Simulation summary

[rev-vdW-DF2] monoclinic ordered In0.5Al0.5Se [Cc, no. 9]: calculated largest spacing between adjacent energy levels near the Fermi level = 0.687 eV, calculated E_gap (HOMO-LUMO) = 0.687 eV
[PBEsol] B-type lutetium oxide, phosphorus at the oxygen position (P_O) (site 2 of 5), 1-in-18 replacement (remark: doubtful): calculated largest spacing between adjacent energy levels near the Fermi level = 1.587 eV; vs lab value: undoped Lu2O3 (Ia-3): band gap 5.5 eV (optical edge)
[r²SCAN] wolframite-type magnesium molybdate: calculated largest spacing between adjacent energy levels near the Fermi level = 2.877 eV, calculated E_gap (HOMO-LUMO) = 2.877 eV; vs lab value: MgMoO4 (C2/m): optical gap 4.97 eV (the energy at which the edge's Urbach tails converge, from 100 to 500 K, by optical absorption, on a single crystal)
[HSE06+D3(BJ)] triclinic H4CdCN2OCl2 [P-1, no. 2], sulfur at the oxygen position (S_O), 1-in-4 replacement: calculated largest spacing between adjacent energy levels near the Fermi level = 4.362 eV, calculated E_gap (HOMO-LUMO) = 4.362 eV